formula, space group, case, expt., method, remark, result
Sn₂Ga₆Cu₃Ca₃Si, "C2, no. 5", at a pressure of 9 GPa, -, mBEEF, -, computed bandgap 0.0 eV
Ba3Sc2Cu2O5S2, I4/mmm, +1% biaxial strain in the (110) plane, "unstrained Ba3Sc2Cu2O5S2 (I4/mmm): band gap = 3.27 eV (powder, diffuse reflectance)", DFT (PBEsol), -, computed direct band gap 1.628 eV
Cu₂Ni₄Co, "C2/m, no. 12", -, -, WC, -, D(E) averaged from about 0.2 eV below to about 0.2 eV above E_F 1.191 states/eV per atom; spin polarization around the Fermi energy -69.07 %; largest on-site spin moment 1.717 μB
ZnNiC₄N₄, "P4₂/mcm, no. 132", at a pressure of 6 GPa, -, ωB97X, -, computed direct band gap 10.11 eV
PdPt₄MgSb, "P4/mmm, no. 123", -0.75% (001) biaxial strain, -, DFT (r2SCAN), -, unit-cell parameter a 3.933 angstrom; unit-cell parameter c 7.611 angstrom; ρ_calc 14.57 g/cm3; average nearest-neighbour interatomic distance 2.709 angstrom; shortest center-to-vertex distance in the Sb coordination polyhedron 2.680 angstrom; largest Sb–ligand distance in the first coordination shell 2.680 angstrom
Pd₂TeSeS₂, "P1, no. 1", -1% (001) biaxial strain, -, DFT (r2SCAN), -, largest Te–ligand distance in the first coordination shell 2.583 angstrom; lattice strain perpendicular to the (001) planes 1.907 %
ZrAl₄GeO₁₀, "Amm2, no. 38", -, -, SevenNet-l3i5 (machine-learned potential), -, frequency of the lowest Γ-point optical mode (negative values denote imaginary frequencies) -52.64 1/cm
Pb4MnSe2Te3, I4mm, +2.4% biaxial strain in the (001) plane, -, DFT (r2SCAN), not the ground state, computed bandgap 0.7 eV
SnAu₂Te₃, "Cmc2₁, no. 36", -, -, SCAN, -, computed bandgap 0.0 eV
MnSb₂O₆, "P3̄1m, no. 162", -, "MnSb2O6 (P321): band gap = 1.78 eV (nanostructure, photoacoustic spectroscopy)", hybrid DFT (HSE06), -, computed bandgap 2.4 eV
TiSSe, -, two-dimensional crystal, -, DFT (LDA), without LO-TO splitting, highest-frequency Γ mode without LO–TO splitting 376 1/cm
Ag5In2, Cccm, -, -, DFT (PBEsol), -, mean atomic volume 19 Å^3/atom
C₇H₅NS₅, "P1̄, no. 2", -, -, HISS, -, computed direct band gap 2.130 eV; harmonic average of the effective mass of holes over crystal directions 1.425 m_e
BiBaSe₂F, "P4/nmm, no. 129", +0.5% uniaxial deformation along [110], -, DFT (PBEsol), -, strain energy E_s 0.162 meV per atom; uniaxial normal stress (compression negative) 0.429 GPa
Rb₂Sb₂TeSe₃, "P1, no. 1", -, -, hybrid DFT (HSE06), -, computed direct band gap 2.074 eV
HgPb₄S₅, "I4/mmm, no. 139", -, -, hybrid DFT (HSE06), -, computed bandgap 0.6 eV
LN-type SnZnO₃, -, -, -, CHGNet 0.3.0 (machine-learned potential), -, mean atomic volume 12 Å^3/atom
Ba2In5Al3, P-4m2, at 0.5 GPa, -, DFT (PBEsol), -, mean atomic volume 26 Å^3/atom
C₂N₂S₂Se, "Pnma, no. 62", -, volume = 20.39 Å³/atom (diffraction), r2SCAN+D3(BJ), -, mean atomic volume 19 Å^3/atom
PdHgIn4, P4/mmm, -, -, vdW-DF3-opt2, -, D(E) averaged from about 0.2 eV below to about 0.2 eV above E_F 0.378 states/eV per atom
ZrHf₄BN₄, "I4/m, no. 87", -, -, DFT (LDA), doubtful: it includes the strain energy of another functional's geometry, E_form -1.9 eV atom⁻¹
Pd₇Ta, "Fm3̄m, no. 225", -, -, SevenNet-0 (machine-learned potential), -, mean atomic volume 16 Å^3/atom
Cu₂NaSbS₄, "I4̄2m, no. 121", -, -, SCAN0, -, computed direct band gap 2.168 eV
coesite (SiO2), C2/c, +1.6% biaxial strain in the (010) plane, unstrained SiO2 (C2/c): volume = 11.38 Å³/atom (diffraction), non-SCC DFTB (tight binding), -, mean atomic volume 11 Å^3/atom